## Ge2 Lu6 Pt1 Si7 [Pm]
r2SCAN results
volume per atom: 19.2 Å^3/atom

## Mn1 O48 V16 Zn7 [C2/m]
r2SCAN results
volume per atom: 11.1 Å^3/atom

## Ca1 O3 Ti1 [R-3]
r2SCAN+U results
volume per atom: 12.1 Å^3/atom
experiment: Ca1 O3 Ti1 (Pnma): volume = 11.18 Å³/atom (diffraction)

## TlIn7Te8Se4 [P1]
r2SCAN results
volume per atom: 35.3 Å^3/atom

## alpha-cristobalite SiO2
r2SCAN results
volume per atom: 14.4 Å^3/atom
experiment: volume = 14.40 Å³/atom (338 K, diffraction)

## Ag2 Hf1 O3 [P31m]
r2SCAN results
volume per atom: 15.2 Å^3/atom

## Er3 S6 Sm1 [P21/m]
r2SCAN results
volume per atom: 22.9 Å^3/atom

## Sr3Nb6Cl2F18 [P-3m1]
r2SCAN results
volume per atom: 16.4 Å^3/atom

## CaMg2F6 [P-31m]
r2SCAN results
volume per atom: 12.5 Å^3/atom

## Gd2Ti2O7 pyrochlore
HSE06 results
volume per atom: 11.9 Å^3/atom

## TlAc3O6 [R-3]
r2SCAN results
volume per atom: 19.0 Å^3/atom

## BaHfSeS2 [Pnma]
r2SCAN results
volume per atom: 25.6 Å^3/atom